r2SCAN+SOC run on Sn4Ag4CaBa (Cmmm) finished: DOS near EF (about ±0.4 eV) = 0.349 states/eV per atom
rigid-ion Morse (force field) run on magnesium orthostannate (Cmc21), under 5 GPa pressure finished: average volume per atom = 10 Å³ per atom
PBEsol run on Zn4Nb3Hf (I4/mmm) finished: DOS near EF (about ±0.2 eV) = 0.594 states/eV per atom, G_Hill = 62.66 GPa, aggregate Young's modulus Y (VRH) = 164.8 GPa, C11 = 207.3 GPa, C12 = 130.7 GPa, C13 = 115.4 GPa
PBEsol run on TlScK2I6 (R3) finished: Debye temperature ΘD from the average sound velocity = 93.30 K
r2SCAN run on AuAlTe2 (R-3m) finished: formation energy = -0.3 eV/atom
r2SCAN+D4 run on SbAsN6 (R3), +1.5% axial strain in the [11-20] direction finished: energy relative to the unstrained structure = 0.722 meV per atom, uniaxial stress (+ tensile, − compressive) = 1.327 GPa
PBEsol run on MgAu2GeO4 (I-4), on the lattice of MgAg2GeO4 finished: DOS near EF (about ±0.2 eV) = 0.389 states/eV per atom
r2SCAN run on NiPtGeSi (Pmm2), under 2.5 GPa pressure finished: lattice parameter along the a axis = 3.351 angstrom, cell length b = 3.377 angstrom, c lattice constant = 4.835 angstrom, density ρ = 10.76 g/cm3, nearest-neighbor distance averaged over all atoms = 2.342 angstrom, smallest first-neighbour distance of platinum = 2.354 angstrom
HSE06 run on InBr2I (P63/mmc) finished: average volume per atom = 50 Å³ per atom
PBEsol run on Ga4PAs3 (I-42m) finished: G_Hill = 45.52 GPa, aggregate Young's modulus Y (VRH) = 113.1 GPa, C11 = 115.5 GPa, C12 = 51.73 GPa, C13 = 51.94 GPa
r2SCAN run on GaCuSi2O6 (R32) finished: calculated bandgap = 0.2 eV
SCAN+rVV10 run on 4H-carborundum, biaxially strained by -1.2% in the (0001) plane finished: average volume per atom = 10 Å³ per atom; vs observed: unstrained SiC (R3m): volume 10.35 Å³/atom (diffraction)
PBEsol run on CaCuSi3 (I4mm) finished: resistivity ρ at 300 K = 14 μΩ-cm
r2SCAN run on AgCa4 (I4/m) finished: formation energy = -0.1 eV/atom
r2SCAN run on Au3Ag3H4F2 (Cm) finished: average volume per atom = 14 Å³ per atom
PET-OMAD-S (machine-learned potential) run on Bi2GeO5 (Cmc21), +1.5% biaxial strain in the (100) plane finished: energy relative to the unstrained structure = 2.020 meV per atom, average of the two in-plane principal stresses (tension taken as positive) = 1.456 GPa
OFR2 run on HfNbCSn (P63mc) finished: DOS near EF (about ±0.2 eV) = 0.536 states/eV per atom
r2SCAN run on AlBNP (P3m1), at 5 GPa finished: average volume per atom = 11 Å³ per atom
PET-MAD-S 1.6 (machine-learned potential) run on SnMg2GeAs2P2 (C2) finished: G_Hill = 27.22 GPa, aggregate Young's modulus Y (VRH) = 70.58 GPa, maximum zone-centre vibrational frequency of the computational cell = 351.9 cm⁻¹, alloy formation enthalpy from the I-4 parent compounds Mg2SnGeP4 and Mg2SnGeAs4 = 3.106 meV per atom, Poisson's ratio (Hill) = 0.297, isotropic aggregate VP = 5.002 km/s
r2SCAN run on Pt2B (P63/mmc) finished: lattice parameter along the a axis = 2.926 angstrom, c lattice constant = 10.34 angstrom, density ρ = 17.36 g/cm3, nearest-neighbor distance averaged over all atoms = 2.184 angstrom, smallest first-neighbour distance of platinum = 2.184 angstrom, maximum first-shell Pt–neighbour separation r_max = 2.184 angstrom
PBEsol run on InZn2Ca (Fm-3m) finished: formation energy = -0.2 eV/atom
TM run on Be3Hg3Se4Te2 (P3m1) finished: average volume per atom = 24 Å³ per atom
PBEsol run on H4SnNCl3 (R3) finished: lowest Γ-point phonon frequency excluding acoustic modes (imaginary reported as negative) = 58.32 cm⁻¹
PBEsol run on Cs5F4Cl (C2/m) finished: average volume per atom = 29 Å³ per atom
PBEsol run on ZnLi2Si (F-43m) finished: G_Hill = 55.43 GPa, aggregate Young's modulus Y (VRH) = 127.8 GPa, C11 = 104.8 GPa, C12 = 39.51 GPa, C44 = 78.99 GPa
PET-OMAD-S (machine-learned potential) run on K4Li4Te3Se (Pm) finished: G_Hill = 13.88 GPa, aggregate Young's modulus Y (VRH) = 34.32 GPa, maximum zone-centre vibrational frequency of the computational cell = 309.3 cm⁻¹, alloy formation enthalpy from the Pnma parent compounds KLiTe and KLiSe = 8.272 meV per atom, Poisson's ratio (Hill) = 0.236, isotropic aggregate VP = 3.472 km/s
LDA run on KRbCs2I4 (Cmmm) finished: formation energy = -2.0 eV/atom
r2SCANh run on 15R-zinc(II) sulfide, biaxially strained by +0.8% in the (0001) plane finished: calculated bandgap = 3.4 eV; vs observed: unstrained ZnS (sphalerite, F-43m): band gap 3.6 eV
MACE-MPA-0 (machine-learned potential) run on InAl2Rh (I-4m2) finished: formation energy = -0.3 eV/atom
r2SCAN run on AlMo5 (Cmmm) finished: resistivity ρ at 300 K = 33 μΩ-cm
r2SCAN run on Hg4S3Se (I4/mmm) finished: formation energy = -0.1 eV/atom
r2SCAN run on Mo2TiN (P4/nmm) finished: resistivity ρ at 300 K = 37 μΩ-cm